DFT results

At the LDA level, Li2MgCoN2 in R3m (remark: not the ground state) shows a volume of 9 Å³ per atom.

According to PBEsol, YAgTe2 in P-42_1m has a volume of 28 Å³ per atom.

At the MACE-MPA-0 (machine-learned potential) level, pyrite-type lead dioxide in Pa-3 shows a volume of 14 Å³ per atom. Measurements on PbO2 (P42/mnm) find a volume of 13.88 Å³/atom (diffraction).

According to HISS, Na4NpO5 in I4/m has a volume of 13 Å³ per atom. As measured, it has a volume of 13.10 Å³/atom (298 K, diffraction).